Crystal, Space group, Case, experiment, Method, Result
Cu5Ga3, Pmm2, -, -, PBEsol, incompressibility 135 GPa
CrAs, "P6₃/mmc, hexagonal", -, "CrAs (zincblende, F-43m): saturation moment per atom = 1.5 μB (film, 300 K, epitaxial on GaAs(001), field in plane, SQUID magnetometry)", r2SCAN+rVV10, magnetic moment 0.00 μB/atom
Fe₂NbSn, "Fm-3m, cubic", "double counting: fixed, bands: pbesol, kelvin: 600", -, "PBEsol+DMFT at 600 K with a fixed double counting, paramagnetic", charge gap of the paramagnetic DMFT solution 0.0 eV; ratio of the DMFT effective mass to the band mass 2.60; Sommerfeld coefficient γ per formula unit from DMFT 36.1 mJ/(mol K²); largest screened local moment along one axis from paramagnetic DMFT 0.80 Bohr magnetons; maximum instantaneous local moment along a single axis (DMFT) 1.85 Bohr magnetons
orthorhombic FeGaO₃, -, -, "band gap = 2.2 eV (orthorhombic Pna21, powder, 300 K, UV-vis diffuse reflectance)", HSE06, theoretical electronic band gap 3.66 eV
V₆Mo₁₃N₂₀, "P-3, trigonal", -, -, r2SCAN, volume 9.6 Å³ per atom
Sr₄Sb₂O₉, "P2₁/c, monoclinic", -, -, r2SCAN, heat of formation -2.52 eV atom⁻¹
AgBS₂, "I-42d, tetragonal", -, -, r2SCAN, rigidity modulus 27 GPa; Young's modulus 73 GPa
YAgTa2Te6, P-1, -, -, r2SCAN+rVV10, magnetic moment 0.00 μB/atom